LDA gives ordered Hg₀.₅Zn₀.₅S [R3m, #160] (remark: without LO-TO splitting) a top zone-centre optical mode of 336 cm^-1.
PET-OMat-S (machine-learned potential) predicts that Zn₆GaBi [R-3m, #166] (remark: without LO-TO splitting) has a top zone-centre optical mode of 162 cm^-1.
PBE predicts that macedonite (PTO) ((001) biaxial strain, ε = +1.6%) (remark: doubtful: it relaxed to a cell whose proportions differ from the given one's by over 8%; without LO-TO splitting) has a top zone-centre optical mode of 748 cm^-1. Experiment gives unstrained PbTiO3 (tetragonal perovskite, P4mm) a highest zone-centre phonon of 626.8 cm⁻¹ (ceramic, 300 K, unpolarised Raman).
PET-MAD-S 1.6 (machine-learned potential) predicts that TaWMoN₃ [R3, #146] (+1.5% biaxial strain parallel to (0001), zero out-of-plane strain) (remark: without LO-TO splitting) has a top zone-centre optical mode of 488 cm^-1.
PET-OMat-S (machine-learned potential) gives Hg₂ZnS₂Se [P3m1, #156] (-3% strain along the [1-100] axis, no transverse cell relaxation) (remark: without LO-TO splitting) a top zone-centre optical mode of 283 cm^-1.
PBEsol gives 4H-silicon carbide (+1% strain applied along the [0001] axis) (remark: without LO-TO splitting) a top zone-centre optical mode of 895 cm^-1. In the lab, unstrained SiC (3-layer polytype, F-43m) shows a highest zone-centre phonon of 795 cm⁻¹ (Raman).
PBEsol gives LaRu₂Ge₂ [I4/mmm, #139] (+2% biaxial strain parallel to (110), zero out-of-plane strain) (remark: without LO-TO splitting) a top zone-centre optical mode of 278 cm^-1.
PBEsol predicts that an ultrathin sheet of HfZrSn₂Se₈ (-2.4% in-plane uniaxial strain perpendicular to the shortest lattice vector) (remark: without LO-TO splitting) has a top zone-centre optical mode of 246 cm^-1.
PET-MAD-S 1.6+D3(BJ) (machine-learned potential) predicts that Bi4S3Te3 [C2/m] (remark: without LO-TO splitting) has a top zone-centre optical mode of 235 cm^-1.
PBEsol predicts that TaRuRhCo [Pmmm, #47] (-3% strain applied along the [010] axis) (remark: without LO-TO splitting) has a top zone-centre optical mode of 238 cm^-1.
PET-OMat-S (machine-learned potential) gives B1 lead(II) sulfide (remark: without LO-TO splitting) a top zone-centre optical mode of 41 cm^-1. When it is measured, the highest zone-centre phonon is 65 cm⁻¹ (at 300 K).
PET-OMAD-S (machine-learned potential) gives SiGe2 [Pnnm] (remark: doubtful: it relaxed to a cell whose proportions differ from the given one's by over 8%; without LO-TO splitting) a top zone-centre optical mode of 319 cm^-1.
PET-OMat-S (machine-learned potential) gives AgLi₃Se₂ [Cmme, #67] (remark: without LO-TO splitting) a top zone-centre optical mode of 573 cm^-1.
PBE predicts that InBN₂ [R3m, #160] (remark: without LO-TO splitting) has a top zone-centre optical mode of 1206 cm^-1.
LDA gives CdZnSSe [P3m1, #156] (-2.4% strain applied along the [0001] axis) (remark: without LO-TO splitting) a top zone-centre optical mode of 298 cm^-1.
PET-MAD-S 1.6+D3(BJ) (machine-learned potential) gives cubic Ba₂BiTaO₆ (+0.75% strain applied along the [001] axis) (remark: without LO-TO splitting) a top zone-centre optical mode of 789 cm^-1.